SiI₂ (R-3m, #166)
functional: HSE
calculated least direct gap: 2.26 eV

Ga2SnGeO2(BO3)2 (P21/m)
functional: r2SCAN+rVV10
net magnetic moment: 0.00 μB/atom

K₃AgBr₄ (R3m, #160)
functional: r2SCAN+rVV10
lowest optical vibration at Γ: 29 cm⁻¹
highest vibration at Γ, with the longitudinal shift: 173 cm⁻¹
mean frequency of the polar vibrations: 72 cm⁻¹

Li₄Pt₃AuH₄ (P4/mmm, #123)
functional: vdW-DF-cx
net magnetic moment: 0.00 μB/atom

GdFe₂H₆ (Fm-3m, #225), element: H
functional: PET-OMat, harmonic, on a structure that the potential relaxed and DFT didn't
root-mean-square displacement of H along one axis at 298 K by a learned potential: 0.196 Å

Ta₃Sb (Pm-3n, #223)
functional: r²SCAN
volume: 18.3 Å³/atom
observed: volume = 18.24 Å³/atom (diffraction)

MgS (R3m, #160)
functional: r²SCAN
volume: 22.7 Å³/atom
observed: MgS (Fm-3m): volume = 17.61 Å³/atom (diffraction)

Hf₂HgB₂Te (P-3m1, #164)
functional: r2SCAN+rVV10
density: 11.66 g/cm³
energy above competing phases: 163 meV/atom
cohesive energy: 5.54 eV/atom
states at Fermi level: 0.34 per eV per atom

SrS₅O₁₆ (P1, #1)
functional: r2SCAN+rVV10
static dielectric constant: 5.5

antifluorite Rb₂O (Fm-3m, #225)
functional: rev-vdW-DF2
formation energy: -1.07 eV/atom
observed: formation enthalpy = -330 kJ/mol (antifluorite, 298 K)

CaSn(BO3)2 (R-3)
functional: HSE
net magnetic moment: 0.00 μB/atom

K₂AuC₆ (P-3m1, #164)
functional: r2SCAN+rVV10
density: 3.77 g/cm³
energy above competing phases: 9 meV/atom
cohesive energy: 5.85 eV/atom
states at Fermi level: 0.32 per eV per atom